Computed values

- orthorhombic PtCoFeMn [Pmm2]: RPBE (remark: doubtful: it includes the strain energy of another functional's geometry) formation energy from the elements -0.09 eV atom⁻¹
- orthorhombic In3PAs2 [Imm2]: LDA formation energy from the elements -0.21 eV atom⁻¹
- W2MoN3 [Immm]: LDA formation energy from the elements -0.28 eV atom⁻¹
- monoclinic PbTa2S6 [C2/m]: rev-vdW-DF2 formation energy from the elements -0.98 eV atom⁻¹
- CrTaO4 [Cmmm]: PBEsol formation energy from the elements -2.52 eV atom⁻¹
- Ca2Mg2MnO5 [R-3m]: PBE+U formation energy from the elements -2.89 eV atom⁻¹
- tetragonal TiHf3S8 [P-4m2]: MACE-MPA-0+D3(BJ) (machine-learned potential) formation energy from the elements -1.37 eV atom⁻¹
- orthorhombic AlRuBi2O6 [Pmm2]: r2SCAN (remark: doubtful: it includes the strain energy of another functional's geometry) formation energy from the elements -1.60 eV atom⁻¹
- trigonal Mg4SrBaP4 [P-3m1]: PET-MAD-S 1.6 (machine-learned potential) formation energy from the elements -1.15 eV atom⁻¹
- orthorhombic FeMn5Ge2 [Amm2]: LDA (remark: doubtful: it includes the strain energy of another functional's geometry) formation energy from the elements 0.33 eV atom⁻¹
- cubic In4PN3 [P-43m]: r2SCAN formation energy from the elements -0.05 eV atom⁻¹
- monoclinic NiIrSi4 [C2/m]: LDA formation energy from the elements -0.53 eV atom⁻¹
- orthorhombic PtIrTaW [Pmm2]: MACE-MPA-0 (machine-learned potential) formation energy from the elements -0.43 eV atom⁻¹
- tetragonal Ti2CaBaO6 [P4/mmm]: r2SCAN formation energy from the elements -3.44 eV atom⁻¹
- rhombohedral Nb2LiKO6 [R32]: MACE-MPA-0 (machine-learned potential) formation energy from the elements -2.54 eV atom⁻¹
- 2H-SiC [P63mc], wurtzite starting geometry: PET-OMat-S (machine-learned potential) formation energy from the elements -0.26 eV atom⁻¹ [measured: SiC (phase not stated): formation enthalpy -65.3 kJ/mol (298 K)]
- monoclinic NiAs2 [C2/c]: LDA formation energy from the elements -0.17 eV atom⁻¹
- monoclinic NbKCl6 [P21]: PBE+D3(BJ) formation energy from the elements -1.57 eV atom⁻¹
- MgTiCo6C2 [P4/mmm]: r2SCAN formation energy from the elements -0.06 eV atom⁻¹
- cubic SiSe2 [Pa-3]: r²SCAN+D3(BJ) formation energy from the elements -0.02 eV atom⁻¹ [measured: SiSe2 (phase not stated): formation enthalpy -177.6 kJ/mol (single crystal, 298.15 K, fluorine combustion calorimetry)]
- monoclinic MnCrB8 [P2/m]: PBE formation energy from the elements -0.30 eV atom⁻¹
- wurtzite BeS: PBEsol formation energy from the elements -1.11 eV atom⁻¹ [measured: BeS (F-43m): formation enthalpy -234 kJ/mol (298 K)]
- Ba2Ge2S3Se3 [C2/m]: rev-vdW-DF2 formation energy from the elements -0.95 eV atom⁻¹
- monoclinic Zn2Cd2S3Se [Cm]: SevenNet-l3i5 (machine-learned potential) formation energy from the elements -0.69 eV atom⁻¹
- trigonal CaPb2I6 [P3m1]: SevenNet-l3i5+D3(BJ) (machine-learned potential) formation energy from the elements -1.26 eV atom⁻¹
- monoclinic Sn2Cu3Ag3 [Pm]: PBE formation energy from the elements 0.07 eV atom⁻¹
- tetragonal Al2AgCo [P4/mmm]: PBEsol formation energy from the elements -0.36 eV atom⁻¹
- hexagonal Mo3C2Si [P63/mmc]: PBEsol formation energy from the elements -0.10 eV atom⁻¹
- hexagonal FeTe [P63/mmc]: WC (remark: doubtful: it includes the strain energy of another functional's geometry) formation energy from the elements 0.20 eV atom⁻¹
- B2 AlRh [Pm-3m]: MACE-MPA-0 (machine-learned potential) formation energy from the elements -1.11 eV atom⁻¹ [measured: formation enthalpy -212.7 kJ/mol (powder, direct synthesis calorimetry)]
- trigonal CdSiAsF [P3m1]: SevenNet-l3i5 (machine-learned potential) (remark: doubtful: it includes the strain energy of another functional's geometry) formation energy from the elements -0.46 eV atom⁻¹
- cubic Sn3MnTe4 [Pm-3m]: PBE formation energy from the elements -0.19 eV atom⁻¹